Simulation summary

Crystal  Space group  Case  Method  Result  lab value
ordered CdSe$_{0.6}$Te$_{0.4}$  #160  +0.75% [0001] uniaxial strain  hybrid DFT (HSE06)  lowest optical phonon at the zone centre (negative if imaginary) 22.78 cm⁻¹  -
LaRhP  #187  -  DFT (PBEsol)  lowest optical phonon at the zone centre (negative if imaginary) 98.32 cm⁻¹; resistivity from phonons at 300 K (in the basal plane) 50.93 μΩ cm; resistivity from phonons at 300 K (along c) 407.6 μΩ cm; electron-phonon coupling constant λ 1.231; electrons' mean free path at 300 K 2.172 nm  LaRhP (I41md): electron–phonon coupling constant 0.52 (by McMillan's formula, review quoting the group's 2014 measurements)
Mo$_{3}$S$_{2}$SeTe$_{3}$  #8  -  PET-OMAD-S+D3(BJ) (machine-learned potential)  lowest optical phonon at the zone centre (negative if imaginary) 86.89 cm⁻¹  -
InGa$_{5}$P$_{3}$Sb$_{3}$  #156  -  hybrid DFT (HSE06)  lowest optical phonon at the zone centre (negative if imaginary) 30.46 cm⁻¹  -
LaPd$_{2}$  #227  -  hybrid DFT (HSE06)  lowest optical phonon at the zone centre (negative if imaginary) 32.69 cm⁻¹  -
B$_{3}$GaN$_{4}$  #156  -  MACE-MPA-0 (machine-learned potential)  lowest optical phonon at the zone centre (negative if imaginary) 156.7 cm⁻¹  -
CsNaSe  #131  -  DFT (r2SCAN)  lowest optical phonon at the zone centre (negative if imaginary) -68.09 cm⁻¹  -
LaCu  #63  -  DFT (r2SCAN)  lowest optical phonon at the zone centre (negative if imaginary) 72.14 cm⁻¹  -
ordered In$_{0.5}$Ga$_{0.5}$Se  #156  -  HSE06+D3  lowest optical phonon at the zone centre (negative if imaginary) 12.57 cm⁻¹  -
SrIn$_{2}$O$_{4}$  #11  -  DFT (r2SCAN)  lowest optical phonon at the zone centre (negative if imaginary) 76.18 cm⁻¹; mean electronic relative permittivity 3.789; long-wavelength refractive index (mean over directions) 1.946  -
Nb$_{3}$Mn  #65  -  HSE03  lowest optical phonon at the zone centre (negative if imaginary) 110.7 cm⁻¹  -
Ca$_{2}$HgF$_{6}$  #71  ε$_{biax}$ = -1.2% in the (001) plane  DFT (r2SCAN)  lowest optical phonon at the zone centre (negative if imaginary) 101.3 cm⁻¹; mean electronic relative permittivity 2.527; long-wavelength refractive index (mean over directions) 1.589  -
MgMo$_{2}$O$_{4}$  #227  under 12 GPa pressure  PET-OMAD-S (machine-learned potential)  lowest optical phonon at the zone centre (negative if imaginary) -382.2 cm⁻¹  -
Rb$_{2}$KTlI$_{4}$  #10  +1.2% [100] uniaxial strain  DFT (r2SCAN)  lowest optical phonon at the zone centre (negative if imaginary) 23.53 cm⁻¹; mean electronic relative permittivity 3.120; long-wavelength refractive index (mean over directions) 1.766  -
VFe4AlGe2  R-3m  -  DFT (r2SCAN)  lowest optical phonon at the zone centre (negative if imaginary) 173.2 cm⁻¹  -
MgPb2Sn2S5  Imm2  -  DFT (r2SCAN)  lowest optical phonon at the zone centre (negative if imaginary) -117.5 cm⁻¹  -
Sr$_{2}$AuAs  #225  -  MACE-MPA-0 (machine-learned potential)  lowest optical phonon at the zone centre (negative if imaginary) 65.28 cm⁻¹  -
Y$_{6}$Co$_{4}$NiPd  #139  -  DFT (PBEsol)  lowest optical phonon at the zone centre (negative if imaginary) 65.84 cm⁻¹  -
Pb$_{2}$Ge$_{3}$C  #8  in the Sn$_{2}$Ge$_{3}$C lattice  DFT (r2SCAN)  lowest optical phonon at the zone centre (negative if imaginary) 33.57 cm⁻¹  -
ZnCoB  #129  -  DFT (PBEsol)  lowest optical phonon at the zone centre (negative if imaginary) 116.2 cm⁻¹; resistivity from phonons at 300 K (in the basal plane) 12.35 μΩ cm; resistivity from phonons at 300 K (along c) 21.26 μΩ cm; electron-phonon coupling constant λ 0.230; electrons' mean free path at 300 K 13.44 nm  -
ICl$_{3}$  #2  under 6 GPa pressure  PET-OMAD-S+D3(BJ) (machine-learned potential)  lowest optical phonon at the zone centre (negative if imaginary) 66.57 cm⁻¹  -
K2SnMg2Te4  C2/m  -  PET-OMat-S (machine-learned potential)  lowest optical phonon at the zone centre (negative if imaginary) 32.59 cm⁻¹  -
Ba$_{2}$CuO$_{3}$  #71  ε$_{biax}$ = -1.5% in the (001) plane  DFT (PBEsol)  lowest optical phonon at the zone centre (negative if imaginary) 90.23 cm⁻¹  -
K$_{2}$Cd$_{2}$OSe$_{2}$  #12  (010) biaxial strain, ε$_{∥}$ = +3%, ε$_{⊥}$ = 0  DFT (r2SCAN)  lowest optical phonon at the zone centre (negative if imaginary) 58.81 cm⁻¹  -
BaCuAs  #187  -  DFT (LDA)  lowest optical phonon at the zone centre (negative if imaginary) 102.1 cm⁻¹  -
CsAuC$_{2}$  #131  -  PET-MAD-S 1.6 (machine-learned potential)  lowest optical phonon at the zone centre (negative if imaginary) 11.32 cm⁻¹  -
Nb2InC  R3m  -  hybrid DFT (HSE06)  lowest optical phonon at the zone centre (negative if imaginary) 88.58 cm⁻¹  -
ordered Mg$_{0.5}$Cd$_{0.5}$HOF  #6  -  r2SCAN+D3(BJ)-ATM  lowest optical phonon at the zone centre (negative if imaginary) 109.6 cm⁻¹; mean electronic relative permittivity 2.585; long-wavelength refractive index (mean over directions) 1.608  -
CaRh$_{2}$Zn$_{2}$B  #123  -  hybrid DFT (HSE06)  lowest optical phonon at the zone centre (negative if imaginary) 114.7 cm⁻¹  -
RbBaSb  #129  -  DFT (PBEsol)  lowest optical phonon at the zone centre (negative if imaginary) 42.59 cm⁻¹  -
Cs$_{2}$MoOBr$_{5}$  #107  in the Cs$_{2}$MoOCl$_{5}$ lattice  DFT (PBEsol)  lowest optical phonon at the zone centre (negative if imaginary) 10.29 cm⁻¹  -
TiMo2Ga9  Fmmm  -  DFT (r2SCAN)  lowest optical phonon at the zone centre (negative if imaginary) 56.08 cm⁻¹  -